Calculations on Mn₂BaP₂ (space group I4/mmm) with BEEF-vdW yield a lattice constant a of 4.005 Å and a unit cell dimension c of 12.973 Å. As measured, Mn2BaP2 (I4/mmm) has a = 4.037, c = 13.061 Å.
With revTPSS, we obtain for ThOTe (space group P4/nmm) a lattice constant a of 4.134 Å and a unit cell dimension c of 7.540 Å. When ThOTe (P4/nmm) is measured, a = 4.117, c = 7.529 Å (100 K, diffraction).
With HSE, we obtain for Na₂SiO₃ (space group Cmc2₁) a lattice constant a of 10.543 Å, a b-axis length of 6.096 Å and a unit cell dimension c of 4.821 Å. Measurements on it find a = 10.43, b = 6.02, c = 4.81 Å (diffraction, on the paper's own axes).
Calculations on ReCl₃ (space group R-3m) with optB88-vdW yield a lattice constant a of 10.310 Å and a unit cell dimension c of 20.044 Å. In the lab, it shows a = 10.27, c = 20.37 Å.
With OFR2, we obtain for CuMg₂ (space group Fddd) a lattice constant a of 5.192 Å, a b-axis length of 8.877 Å and a unit cell dimension c of 18.079 Å. When it is measured, a = 5.284, b = 9.07, c = 18.25 Å (diffraction, on the paper's own axes).
With OFR2, we obtain for Ni3Si (space group Pm-3m) a lattice constant a of 3.461 Å. When it is measured, a = 3.504 Å (Cu3Au type).
With GGA-PBEsol, we obtain for Ga₅Ba₄LiSe₁₂ (space group P-42₁c) a lattice constant a of 13.564 Å and a unit cell dimension c of 6.472 Å. Experiment gives it a = 13.591, c = 6.515 Å (93 K, diffraction).
With vdW-DF2, we obtain for antifluorite Be₂B a lattice constant a of 4.576 Å. In the lab, it shows a = 4.67 Å (cubic).
Calculations on NaCl-type YbSe with SCAN yield a lattice constant a of 5.782 Å. In experiments on YbSe (Fm-3m), a = 5.932 Å (NaCl type, 298 K).
Calculations on In₂SrAs₂ (space group P6₃/mmc) with optB86b-vdW yield a lattice constant a of 4.261 Å and a unit cell dimension c of 18.106 Å. Experiment gives it a = 4.222, c = 18.11 Å (hexagonal EuIn2P2 type, single crystal, 200 K, single-crystal X-ray diffraction).
Calculations on NdVO4 (space group I41/amd) with MS2 yield a lattice constant a of 7.343 Å and a unit cell dimension c of 6.406 Å. Experimentally, it has a = 7.331, c = 6.436 Å (zircon, powder XRD Rietveld).
With optB86b-vdW, we obtain for rock-salt RbF (space group Fm-3m) a lattice constant a of 5.635 Å. Experimentally, it has a = 5.652 Å (fcc, 298 K).
With GGA-PBEsol, we obtain for 211 MAX phase AlNb₂C a lattice constant a of 3.092 Å and a unit cell dimension c of 13.846 Å. Experimentally, it has a = 3.103, c = 13.83 Å.
Calculations on ErPt3 (space group Pm-3m) with r2SCAN0 yield a lattice constant a of 4.044 Å. In experiments on ErPt3 (Pm-3m), a = 4.05 Å (ordered Cu3Au type).
With r2SCANh, we obtain for Ag7AsS6 (space group P213) a lattice constant a of 10.518 Å. When it is measured, a = 10.475 Å (diffraction).
Calculations on α-MoMnO₄ (space group C2/m) with LAK yield a lattice constant a of 10.547 Å, a b-axis length of 9.536 Å, a unit cell dimension c of 7.171 Å and a ∠(a, c) of 106.42 °. As measured, it has a = 10.469, b = 9.516, c = 7.143 Å (single crystal, single-crystal X-ray diffraction, on the paper's own axes).